Computed values

Lu2Zr5O13 (I-4m2)
functional: r²SCAN+rVV10
modulus of rigidity: 72 GPa
Young's modulus: 191 GPa

tetragonal Ba2InAs2F (P42/mcm), elements: metals
functional: r²SCAN+rVV10
remark: another defect is cheaper
energy cost of the most favourable interchange of two atoms of different species: 3.33 eV

orthorhombic KGdF4
functional: r²SCAN
remark: the magnetic order is undecided
magnetization M: 1.17 μB per atom

tetragonal NbGaAl2 (001) (I-4m2)
functional: r²SCAN
surface energy: 2.04 J m-2

orthorhombic MgHgSe2 (Pmn21)
functional: r²SCAN+rVV10
calculated E_g: 0.86 eV

tetragonal HfVO4F (P4/n)
functional: r²SCAN+rVV10
average volume per atom: 13.3 Å³ per atom

V6CoSi (Pm-3)
functional: r²SCAN
incompressibility: 205 GPa

TeSe3O (P1)
functional: HSE06 with spin-orbit coupling where it matters, at 300 K
conduction-band DOS effective mass from HSE06: 1.91 mₑ

KCu2PSe4 (P3121)
functional: r²SCAN+rVV10
incompressibility: 48 GPa

Mg6Hf9N16 (P2)
functional: HSE
E_form: -1.55 eV per atom

tetragonal K4SeS (P4/mmm)
functional: HSE
magnetization M: 0.00 μB per atom

monoclinic Al2Ge2O7 (P21/c)
functional: r²SCAN
mass per unit volume: 4.14 g/cc
energy of cohesion: 5.60 eV per atom

tetragonal TaW3Bi (P4/nmm)
functional: r²SCAN+rVV10
average volume per atom: 19.2 Å³ per atom

tetragonal Ni16Be16H (I4/mmm), spin polarisation off
functional: r²SCAN
mass per unit volume: 6.40 g/cc
energy of cohesion: 4.59 eV per atom
electronic DOS g(E_F): 0.337 per eV per atom

Ta5N6 (P63/mcm), (20-23) surface
functional: r²SCAN
surface energy: 2.31 J m-2

trigonal Dy4O5Se (P-3m1)
functional: G0W0 with the Bethe-Salpeter equation (from r²SCAN)
remark: estimated for the indirect exciton, with the direct one at 3.87 eV; 4f levels left out
calculated optical energy gap from BSE on top of G0W0: 3.79 eV

orthorhombic Th3MnSi5 (Imma)
functional: r²SCAN
magnetization M: 0.00 μB per atom

monoclinic NiAl3 (11-3) (C2/m), spin polarisation off
functional: r²SCAN
surface energy: 1.25 J m-2

monoclinic Ca2LaRuO6 (Pc)
functional: r²SCAN
site magnetic moment (max.): 1.60 μ_B
magnetisation μ_0M: 0.00 T
energy advantage of parallel spin alignment over the best alternative arrangement: -15 meV per magnetic atom

rhombohedral Bi5Ir3Mo12O48 (R3)
functional: r²SCAN
E_form: -1.80 eV per atom

U3Hf5C8 (C2/m)
functional: r²SCAN
average volume per atom: 13.7 Å³ per atom

Dy6Ni16Si7 (Fm-3m)
functional: r²SCAN
average volume per atom: 13.7 Å³ per atom

V2F9 (P21/c)
functional: r²SCAN+rVV10
modulus of rigidity: 16 GPa
Young's modulus: 37 GPa

rhombohedral RbTaO3 (R3m)
functional: HSE
average volume per atom: 13.2 Å³ per atom
experimental value: RbTaO3 (C2/m): volume 16.53 Å³/atom (diffraction)